TiZr2 (space group P6/mmm)
functional: DFT-r2SCAN
volume: 21 Å³/atom

NbTaMo4 (space group Cmmm)
functional: DFT-HSE06
volume: 16 Å³/atom

Sr2Al3Ge (space group Pmm2)
functional: MS-B86bl
DOS near EF (about ±0.2 eV): 0.318 states/eV per atom

Au2AgZn (space group P4/mmm), at 12 GPa
functional: DFT-r2SCAN
minimum optical phonon frequency ω_min at the Γ point (imaginary modes negative): 76.91 cm-1

MnS (space group I-4m2)
functional: DD-r2SCANH
total magnetic moment per atom: 0.0 Bohr magnetons per atom

Sr3CaO4 (space group Pm-3m)
functional: DFT-r2SCAN
highest Γ-point phonon frequency of the simulation cell: 347.9 cm-1
ΔH_mix relative to SrO (Fm-3m) and CaO (Fm-3m): 37.44 meV/atom

Hf2CSn MAX phase, sheared by +4.5% between the [1-100] and [0001] axes
functional: DFT-HSE06
calculated energy gap: 0.0 eV

Li2TlNO4 (space group I-42m)
functional: DFT (LDA)
⟨ε∞⟩: 4.149
n_avg (long-wavelength limit, mean over directions): 2.037
birefringence (ne − no): 0.004

Ba3Br5Cl (space group Amm2)
functional: DFT-PBEsol
⟨ε∞⟩: 3.800
n_avg (long-wavelength limit, mean over directions): 1.950

La4Se3O4 (space group Amm2), -1.6% isotropic strain within the (010) plane
functional: DFT-r2SCAN
lattice parameter a: 8.415 angstrom
b: 4.153 angstrom
cell parameter along the c axis: 13.04 angstrom
density: 6.241 g/cm^3
average nearest-neighbor distance: 2.458 angstrom
minimum first-shell distance around O: 2.363 angstrom
experimental value: La4Se3O4 (Amm2): a = 8.579 Å (single crystal, single-crystal X-ray diffraction, on the paper's own axes); unstrained La4Se3O4 (Amm2): density 6.19 g/cm³ (single crystal, directly measured density)

KAg2PS4 (space group I-42m)
functional: DFT-HSE06
volume: 23 Å³/atom
experimental value: volume 22.56 Å³/atom (diffraction)

cubic GeTe (space group Fm-3m)
functional: PBEsol+SOC
ΔHf: -0.1 eV/atom
experimental value: GeTe (R3m): formation enthalpy -49.5 kJ/mol (powder, 298 K)

CdCo3O4 (space group P-4m2)
functional: MS1
remark: not the ground state
total magnetic moment per atom: 1.1 Bohr magnetons per atom

Hf4C2SbTe (space group P-6m2)
functional: DFT-r2SCAN
lattice parameter a: 3.476 angstrom
cell parameter along the c axis: 13.35 angstrom
density: 11.73 g/cm^3
average nearest-neighbor distance: 2.481 angstrom

V3PtN (space group Pm-3m)
functional: rVV10
DOS near EF (about ±0.2 eV): 0.982 states/eV per atom

SrCa3Ag6Al2 (space group R3m)
functional: DFT-r2SCAN
calculated energy gap: 0.0 eV